{"compound": "rock-salt SrO", "expt.": "highest zone-centre phonon = 224.2 cm⁻¹ (TO mode)", "method": "DFT (LDA)", "remark": "without LO-TO splitting", "top zone-centre optical mode [cm^-1]": 232}
{"compound": "MoSi2-type AlAu2", "space_group": "No. 139", "method": "DFT (r2SCAN)", "remark": "without LO-TO splitting", "top zone-centre optical mode [cm^-1]": 193}
{"compound": "trigonal NbTi3Sb2P2", "space_group": "No. 156", "system": "under uniaxial strain of +3% in the [0001] direction", "method": "DFT (r2SCAN)", "remark": "without LO-TO splitting", "top zone-centre optical mode [cm^-1]": 411}
{"compound": "SnSc4Se7", "space_group": "P-3m1", "method": "vdW-DF2", "remark": "without LO-TO splitting", "top zone-centre optical mode [cm^-1]": 258}
{"compound": "CuAl2-type CuIn2", "space_group": "I4/mcm", "method": "DFT (r2SCAN)", "remark": "without LO-TO splitting", "top zone-centre optical mode [cm^-1]": 176}
{"compound": "L21 TiFe2Ge", "method": "DFT (r2SCAN)", "remark": "without LO-TO splitting", "top zone-centre optical mode [cm^-1]": 306}
{"compound": "trigonal BaPbSO6", "space_group": "No. 149", "method": "hybrid DFT (HSE06)", "remark": "without LO-TO splitting", "top zone-centre optical mode [cm^-1]": 744}
{"compound": "rhombohedral MnHfBr6", "space_group": "No. 148", "method": "DFT (r2SCAN)", "remark": "without LO-TO splitting", "top zone-centre optical mode [cm^-1]": 210}
{"compound": "trigonal In2Bi2Se5", "space_group": "No. 164", "system": "-4.5% (0001) biaxial strain, out-of-plane dimension fixed", "method": "rVV10", "remark": "without LO-TO splitting", "top zone-centre optical mode [cm^-1]": 181}
{"compound": "cubic NbOsP", "space_group": "No. 216", "method": "HSE12", "remark": "without LO-TO splitting", "top zone-centre optical mode [cm^-1]": 283}
{"compound": "Rh2CuGa", "space_group": "Fm-3m", "method": "DFT-PBEsol", "remark": "without LO-TO splitting", "top zone-centre optical mode [cm^-1]": 238}
{"compound": "InSb", "space_group": "Cmcm", "system": "+3.6% biaxial strain in the (010) plane, other dimensions held", "expt.": "unstrained InSb (zinc blende, F-43m): highest zone-centre phonon = 180 cm⁻¹ (Raman spectroscopy)", "method": "SevenNet-0 (machine-learned potential)", "remark": "doubtful; without LO-TO splitting", "top zone-centre optical mode [cm^-1]": 131}
{"compound": "MgLaScCd", "space_group": "F-43m", "system": "+2% uniaxial strain along [100]", "method": "DFT-PBEsol", "remark": "without LO-TO splitting", "top zone-centre optical mode [cm^-1]": 217}
{"compound": "CuPt-ordered InAlP2", "space_group": "R3m", "method": "DFT-PBEsol", "remark": "without LO-TO splitting", "top zone-centre optical mode [cm^-1]": 417}
{"compound": "rhombohedral BaSrZnGe", "space_group": "No. 160", "method": "PET-OMat-S (machine-learned potential)", "remark": "without LO-TO splitting", "top zone-centre optical mode [cm^-1]": 196}
{"compound": "V5Mo3", "space_group": "P4/mmm", "method": "MACE-MPA-0 (machine-learned potential)", "remark": "without LO-TO splitting", "top zone-centre optical mode [cm^-1]": 296}
{"compound": "MoNi5", "space_group": "Cmmm", "system": "at 8 GPa", "method": "EAM (force field)", "remark": "without LO-TO splitting", "top zone-centre optical mode [cm^-1]": 337}
{"compound": "tetragonal Ru2CuAl", "space_group": "No. 139", "system": "with the lattice vectors of Pt2CuAl", "method": "PET-OMat-S (machine-learned potential)", "remark": "without LO-TO splitting", "top zone-centre optical mode [cm^-1]": 294}
{"compound": "GaSb-I", "system": "-1.5% equibiaxial strain in (110)", "expt.": "GaSb (F-43m): highest zone-centre phonon = 226 cm⁻¹ (by Raman scattering, on a bulk sample)", "method": "DFT-PBEsol", "remark": "without LO-TO splitting", "top zone-centre optical mode [cm^-1]": 227}
{"compound": "tetragonal Mg3SnS4", "space_group": "No. 123", "system": "under +5.4% shear between [100] and [001]", "method": "CHGNet 0.3.0 (machine-learned potential)", "remark": "without LO-TO splitting", "top zone-centre optical mode [cm^-1]": 282}
{"compound": "anatase TiO2", "space_group": "I41/amd", "system": "-1% biaxial strain in the (100) plane", "expt.": "unstrained TiO2 (anatase, I41/amd): highest zone-centre phonon = 639 cm⁻¹ (powder, Raman)", "method": "DFT-PBEsol", "remark": "without LO-TO splitting", "top zone-centre optical mode [cm^-1]": 641}
{"compound": "orthorhombic Ga2Al2N3P", "space_group": "No. 35", "method": "DFT (r2SCAN)", "remark": "without LO-TO splitting", "top zone-centre optical mode [cm^-1]": 609}
{"compound": "hexagonal TiZnGa", "space_group": "No. 187", "method": "DFT (LDA)", "remark": "without LO-TO splitting", "top zone-centre optical mode [cm^-1]": 287}
{"compound": "stannite Cu2CdGeSe4", "system": "-1.2% equibiaxial strain in (001)", "expt.": "unstrained Cu2CdGeSe4 (Pmn21): highest zone-centre phonon = 277 cm⁻¹ (powder, 295 K, micro-Raman)", "method": "PET-OMAD-S (machine-learned potential)", "remark": "without LO-TO splitting", "top zone-centre optical mode [cm^-1]": 262}
{"compound": "orthorhombic InGaO3", "space_group": "No. 36", "system": "+1.5% strain along the [100] axis, no transverse cell relaxation", "method": "rVV10", "remark": "without LO-TO splitting", "top zone-centre optical mode [cm^-1]": 658}
{"compound": "hexagonal CuIn", "space_group": "No. 194", "system": "under uniaxial strain of -3% in the [1-100] direction", "method": "DFT (r2SCAN)", "remark": "doubtful: the k-mesh, or the interpolation on it, may be too coarse; without LO-TO splitting", "top zone-centre optical mode [cm^-1]": 235}
{"compound": "tetragonal AgCu5", "space_group": "No. 123", "system": "20 GPa", "method": "DFT (r2SCAN)", "remark": "without LO-TO splitting", "top zone-centre optical mode [cm^-1]": 304}
{"compound": "orthorhombic SrMgPt2Ga4", "space_group": "No. 38", "method": "PET-OMat-S (machine-learned potential)", "remark": "without LO-TO splitting", "top zone-centre optical mode [cm^-1]": 199}
{"compound": "orthorhombic VP", "space_group": "No. 63", "method": "SevenNet-l3i5 (machine-learned potential)", "remark": "doubtful: it relaxed to a cell whose proportions differ from the given one's by over 8%; without LO-TO splitting", "top zone-centre optical mode [cm^-1]": 356}
{"compound": "cubic Ca6ZrSe8", "space_group": "No. 225", "system": "+1.2% equibiaxial strain in (111)", "method": "DFT-PBEsol", "remark": "without LO-TO splitting", "top zone-centre optical mode [cm^-1]": 257}
{"compound": "trigonal HgCdSe2", "space_group": "No. 156", "method": "Stillinger-Weber (force field)", "remark": "without LO-TO splitting", "top zone-centre optical mode [cm^-1]": 254}
{"compound": "monoclinic Ca2N2F", "space_group": "No. 15", "system": "+1% equibiaxial strain in (001)", "method": "DFT (r2SCAN)", "remark": "without LO-TO splitting", "top zone-centre optical mode [cm^-1]": 1239}